formula & space group & system & theory & result & experimental value \\
\hline
rhombohedral IrPtTe$_{6}$ & R$\bar{3}$ & (11$\bar{2}$0) facet, 13.1 Å thick & PBEsol & work function 4.57 eV & - \\
orthorhombic Y$_{5}$Rh$_{2}$Sn & Fmmm & neutral missing Sn atom (VSn), supercell size: 32 atoms, reference: pure elements & r2SCAN & formation energy 2.75 eV & - \\
hexagonal PbO & P6$_{3}$mc & Sb on the Pb site (SbPb) (site 2 of 2), site fraction 1/16 & r²SCAN+rVV10 & substitution energy 0.82 eV & - \\
1T-VS$_{2}$ & - & - & r²SCAN+D3(BJ) & density of states within about 0.4 eV of the Fermi level 0.577 states/eV per atom; spin polarisation near the Fermi level 67.78 %; largest spin moment on one atom 1.168 μB & - \\
Sr6Mg2N & Fm-3m & neutral Sr-on-Mg antisite, 36-atom cell, from the pure elements & r²SCAN+SOC & formation energy 0.78 eV & - \\
Ni$_{2}$SiO$_{4}$ spinel & - & Ti on the Si site (TiSi), site fraction 1/4 & PBEsol+SOC & net spin moment of the cell 15.98 μB; largest spin moment on one atom 1.545 μB; largest orbital moment on one atom, in size 0.148 μB & - \\
orthorhombic Sr$_{4}$PdZn$_{3}$ & Pmm2 & Au on the Zn site (AuZn) (site 3 of 3), site fraction 1/12 & vdW-DF3-opt1 & density of states within about 0.4 eV of the Fermi level 0.677 states/eV per atom & - \\
Föppl-structure LiO & - & Cu on the Li site (CuLi) (site 2 of 2), 25% Cu doping & LDA & calculated widest gap near the Fermi level 2.520 eV; calculated gap between filled and empty levels 0.000 eV & undoped LiO (P63/mmc): optical gap = 3.0 eV (powder, 295 K, UV/Vis diffuse reflectance) \\